Computed values

PBE run on rhombohedral SnHfZn2O6 (R3), neutral zinc vacancy (VZn) (site 2 of 2), 40 atoms/cell finished: mean outward relaxation of the nearest neighbours around the defect = 0.213 Å, maximum host-atom displacement = 0.253 Å
optB88-vdW run on Ga3Al2P5 (R3m), (11-20) surface, 7.8 Å film finished: calculated smallest valence-to-conduction band gap at the same k-point = 1.682 eV
PBEsol run on In3La, (111) surface slab, thickness of about 8 Å, with substitution of the outermost In by Cd finished: WF = 3.20 eV
r²SCAN run on (010)-oriented orthorhombic MoW2Si6 surface (Fmmm), d_slab = 7.9 Å finished: density of states within about 0.2 eV of the Fermi energy = 0.470 states/eV per atom
PBEsol run on cubic Ba4TeS3 (Pm-3m) finished: hole effective mass (harmonic mean over directions) = 0.416 mₑ, highest Γ-point phonon frequency of the simulation cell = 153.0 cm^-1, energy relative to the composition-weighted average of BaS and BaTe in their Fm-3m forms = 74.66 meV per atom
HSE06 run on (10-10)-oriented WZ InP surface, d_slab = 3.6 Å finished: IP = 5.67 eV [expt.: InP (F-43m): ionisation energy = 5.7 eV (sum of gap and electron affinity)]
PBE run on (001)-oriented Rh surface, d_slab = 5.7 Å finished: WF = 4.94 eV [expt.: Rh (Fm-3m): work function = 4.6 eV (photoelectric)]
HSE06@PBE run on monoclinic PtSn2S3Se3 (Cm), nanosheet, 1 ML finished: calculated VBM–CBM gap = 1.73 eV
PW91 run on (110)-oriented tetragonal CuRu2Ti surface (P4/mmm), d_slab = 8.7 Å finished: calculated VBM–CBM gap = 0.00 eV
PBEsol run on tetragonal PdRu (P4/mmm) finished: speed of sound (shear waves, polycrystal) = 3.234 km s⁻¹, Debye temperature (elastic) = 446.7 K
optB88-vdW run on (10-10)-oriented NiAs-type SnPt surface, d_slab = 10.7 Å finished: WF = 4.40 eV
MACE-MPA-0 (machine-learned potential) run on face-centered cubic Ru, substitutional cobalt (CoRu), on 1 of 27 sublattice sites finished: energy of substitution = 0.36 eV
PBEsol run on (110)-oriented monoclinic CuNiSe2S2 surface (P2/m), d_slab = 11.6 Å finished: mean nearest-neighbor separation = 2.270 Å, slab thickness d between the centres of the outermost atoms = 10.09 Å, shortest nearest-neighbor distance = 2.121 Å
PW91 run on PtFe3, (111) surface slab, thickness of about 9 Å, with substitution of the outermost Fe by Ni finished: net magnetic moment μ = 1.45 μ_B/atom
PET-OMAD-S+D3(BJ) (machine-learned potential) run on tetragonal In2AsSb (P-4m2) finished: mean atomic volume = 30.3 Å³/atom
LDA run on trigonal Sn3VS8 (P-3m1), nanosheet, 1 ML finished: spin polarization P close to the Fermi level = 87.89 %, maximum spin magnetic moment on a single atom = 1.018 μB
HSEsol run on BaSnF6 (R-3), (11-20) surface, 11.4 Å film finished: calculated VBM–CBM gap = 7.19 eV
PBE run on orthorhombic CdCaF4 (Pmmn) finished: me* = 0.57 mₑ
PBEsol run on monoclinic Ni3CoSi4 (Pm), neutral nickel vacancy (VNi) (site 1 of 3), 32 atoms/cell finished: mean outward relaxation of the nearest neighbours around the defect = -0.039 Å, maximum host-atom displacement = 0.274 Å
PBE run on (11-20)-oriented hexagonal CuSrP surface (P63/mmc), d_slab = 8.3 Å finished: IP = 3.29 eV
LDA run on trigonal ZnMg2O3 (P-3m1), (0001) biaxial strain ε = +1.2% (a {111} plane of the underlying cubic structure) finished: cell length a = 2.998 Å, lattice parameter c = 7.166 Å
LDA run on monoclinic Ge2SSe (P21/m), nanosheet, 2 layers thick finished: calculated smallest valence-to-conduction band gap at the same k-point = 1.323 eV [expt.: bulk Ge2SSe (alloy, Pnma): smallest direct gap = 1.38 eV (polarised absorption and photoreflectance)]
SevenNet-0 (machine-learned potential) run on tetragonal ScSi2TaO8 (I-4m2) finished: bulk modulus B = 214 GPa
PBE0@PBE run on (001)-oriented tetragonal SnF2 surface (P41212), d_slab = 6.4 Å finished: calculated smallest valence-to-conduction band gap at the same k-point = 5.001 eV